We ran r²SCAN on Bi₄O₄TeS in Cmmm, No. 65 and found that its electron effective mass is 0.18 m_e.
When La4Ni2Zn2BC in I4/mmm is calculated with PET-OMat-S (machine-learned potential), the volume is 21.8 Å³/atom.
When CaPt₃ZnAl in P2/m, No. 10 is calculated with r²SCAN, the formation energy is -0.90 eV/atom.
When MoWFe6Si4 in I4/mmm is calculated with MS-B86bl, the volume is 11.1 Å³/atom.
We ran r²SCAN on Li₃SbSe₃S in Cm, No. 8 and found that its calculated smallest direct gap is 1.991 eV.
When In2AlP2As in P-3m1 is calculated with r2SCAN+rVV10 (remark: doubtful: it includes the strain energy of another functional's geometry), the formation energy is -0.18 eV/atom.
We ran GGA-PBEsol on ZrRhBi in F-43m and found that its bulk modulus is 137 GPa.
We ran r2SCAN+D3(BJ)-ATM on BaLaN in P4/nmm, No. 129 and found that its formation energy is -0.89 eV/atom.
We ran r²SCAN on SnPbSi₂O₈ in C2/m, No. 12 and found that its electron effective mass is 0.27 m_e.
When CsLiMgO₂ in C2/m, No. 12 is calculated with HSE, the calculated band gap is 5.02 eV.
We ran PET-OMat-S (machine-learned potential) on wurtzite SiGe in P63mc (+1.2% shear strain between [11-20] and [0001]) and found that its lowest optical phonon at the zone centre (negative if imaginary) is 72.87 cm⁻¹.
When NaCl-type barium monotelluride (biaxial ε_∥ = -1.5%, (001) plane) is calculated with r²SCAN, the volume is 42.9 Å³/atom. When unstrained BaTe (Fm-3m) is measured, the volume is 42.62 Å³/atom (diffraction).